With PBEsol, we obtain for Tl5Se2 [R-3m] a V/N of 29.9 Å³/atom.

With r2SCAN, we obtain for Rb₂TlSn₃F₉ [Amm2] a V/N of 21.9 Å³/atom.

Calculations on Nb₆C₇ [P3̄m1] with r²SCAN+rVV10 yield a V/N of 11.3 Å³/atom.

With PBEsol, we obtain for V3Pd7PH4 [Pmmm] a V/N of 11.2 Å³/atom.

With r²SCAN+rVV10, we obtain for NaLaMgH₆ [P3] a V/N of 10.9 Å³/atom.

With HSE06, we obtain for ordered SrSn₀.₅Ge₀.₅O₃ [I4/m] a V/N of 12.0 Å³/atom.

Calculations on CdIn₂Te₃Se [P1] with r²SCAN+rVV10 yield a V/N of 33.6 Å³/atom.

Calculations on Hf2IrSi [Amm2] with rev-vdW-DF2 yield a V/N of 17.9 Å³/atom.

Calculations on Hf₂Se [R3m] with r2SCAN yield a V/N of 20.8 Å³/atom.

Calculations on BaNb₄O₁₀ [Pmm2] with r2SCAN yield a V/N of 13.4 Å³/atom.

Calculations on Y2Po3O9 [C2] with r2SCAN yield a V/N of 14.7 Å³/atom.

Calculations on SrTaN2 [R-3m] with r2SCAN yield a V/N of 13.2 Å³/atom.

Calculations on Ta2AuBe2 [P4/mbm] with r2SCAN yield a V/N of 13.5 Å³/atom.

With r²SCAN+rVV10, we obtain for SrGaH5 [R-3c] a V/N of 10.7 Å³/atom.

With r²SCAN+rVV10, we obtain for NaBa₂CuO₄ [I4/mmm] a V/N of 15.8 Å³/atom.

With r²SCAN+D4, we obtain for ordered Hg₂AsBr₀.₅Cl₀.₅ [Pmma] a V/N of 29.5 Å³/atom.

When HoCuS2 (Pnma) is measured, the volume is 20.76 Å³/atom (diffraction). With r2SCAN, we obtain for HoCuS2 [Pnma] a V/N of 20.4 Å³/atom.

With r2SCAN, we obtain for SrHf₂N₃ [P3̄m1] a V/N of 13.3 Å³/atom.

With r²SCAN+D4, we obtain for Zr2Te5 [Pmm2] a V/N of 33.3 Å³/atom.

Experimentally, BaN2 (C2/c) has a volume of 18.37 Å³/atom (295 K, diffraction). With r²SCAN+D3, we obtain for BaN2 [C2/c] a V/N of 18.2 Å³/atom.

With r2SCAN, we obtain for LiPt₂Ge [Fm3̄m] a V/N of 13.8 Å³/atom.

Calculations on CsPdCl₃ [Pm3̄m] with r²SCAN+rVV10 yield a V/N of 24.6 Å³/atom.

Experiment gives K4BeP2 (R-3m) a volume of 32.36 Å³/atom (diffraction). Calculations on K₄BeP₂ [R3̄m] with r²SCAN+rVV10 yield a V/N of 31.6 Å³/atom.

When MnGa2Se4 (I-4) is measured, the volume is 24.76 Å³/atom (diffraction). Calculations on MnGa₂Se₄ [I4̄] with r²SCAN+rVV10 yield a V/N of 24.6 Å³/atom.